Computed values

With rSCAN, we obtain for TaTlF₆ [R3̄m] (remark: doubtful: it includes the strain energy of another functional's geometry) an E_form of -3.2 eV per atom. With DFT (PBEsol), we obtain for Ti₃N₂ [R3̄c] an electron-phonon resistivity at 300 K of 33 μΩ·cm. Calculations on NiRb₂Br₅ [I4mm] (on the lattice of Cs2NiBr5) with DFT-LDA yield a maximum site-projected spin moment of 0.604 Bohr magnetons. With HISS+SOC, we obtain for MgAg2SnTe4 [I-4] an average volume per atom of 33 Å3/atom. Calculations on TiTaMo2 [F-43m] with WC yield a density of states within about 0.2 eV of the Fermi energy of 1.116 states/eV per atom and a mean Fermi velocity ⟨vF⟩ of 5.125 10⁵ m/s. Calculations on ordered Ge₀.₂₅Si₀.₇₅ [P3̄m1] with DFT (PBEsol) (remark: without LO-TO splitting) yield a highest optical phonon frequency at Γ of 491 cm^-1. In the lab, Ge0.25Si0.75 (diamond-type random alloy, Fd-3m) shows a highest zone-centre phonon of 502 cm⁻¹ (film, 300 K, Raman scattering). With BEEF-vdW, we obtain for Be3CdS3Se [R3m] an average volume per atom of 18 Å3/atom. With hybrid DFT (HSE06), we obtain for PdNiLaAs₂ [I4̄m2] (+1.5% biaxial strain in the (110) plane, other dimensions held) a density of states within about 0.2 eV of the Fermi energy of 0.280 states/eV per atom, a strain energy of 6.348 meV/atom and a mean in-plane normal stress in the tension-positive convention of 3.560 GPa. Calculations on YCsSe₂ [R3m] with N12 yield an E_form of -1.6 eV per atom. Calculations on HfMgN₂ [R3̄m] with MACE-MPA-0 (machine-learned potential) yield an E_form of -1.5 eV per atom. With N12, we obtain for AlPS₂Se₂ [C2] an average electronic part of the relative permittivity of 5.505 and a n∞ (orientational average) of 2.346. With DFT (PBEsol), we obtain for SnInAl₃O₈ [Cm] an average electron effective mass of 0.33 m_e. With DFT (PBEsol), we obtain for Th4N4Br3Cl [I4mm] a hole effective mass mh* harmonically averaged over directions of 1.001 m_e, a GH of 41.99 GPa, a polycrystalline Young's modulus (Hill) of 104.7 GPa, a highest phonon frequency at q = 0 for the cell used in the calculation of 656.8 cm^-1, an energy relative to the composition-weighted average of ThNCl and ThNBr in their P4/nmm forms of 4.784 meV/atom and a VRH Poisson's ratio of 0.246. With DFT (r2SCAN), we obtain for AlGaAgRu [F4̄3m] a density of states within about 0.2 eV of the Fermi energy of 0.456 states/eV per atom, a mean Fermi velocity ⟨vF⟩ of 6.549 10⁵ m/s, a Drude plasma energy ħω_p averaged over directions of 6.420 eV and a directionally averaged resistivity–mean free path product of 9.232 10⁻¹⁶ Ω m². Calculations on Mg5SSe4 [I4/mmm] (-0.75% biaxial strain in the (001) plane) with BLYP yield an average volume per atom of 21 Å3/atom. Calculations on TeSe₂ [C2/m] (+2% uniaxial strain along [001]) with r2SCAN+D3(BJ) (remark: without LO-TO splitting) yield a highest optical phonon frequency at Γ of 217 cm^-1.